DFT results

Compound & Space group & Case & Method & Remark & Result & lab value \\
\hline
CdZn$_7$S$_7$Se & Pm & neutral S self-interstitial (S$_{i}$), 32-atom supercell, referenced to the pure elements & hybrid DFT (HSE06) & doubtful: it includes the strain energy of another functional's geometry & defect formation energy 2.2 eV & - \\
ferruccite (NaBF$_4$) & Cmcm & - & MACE-MPA-0 (machine-learned potential) & - & V/N 13 Å³ per atom & volume 12.11 Å³/atom (diffraction) \\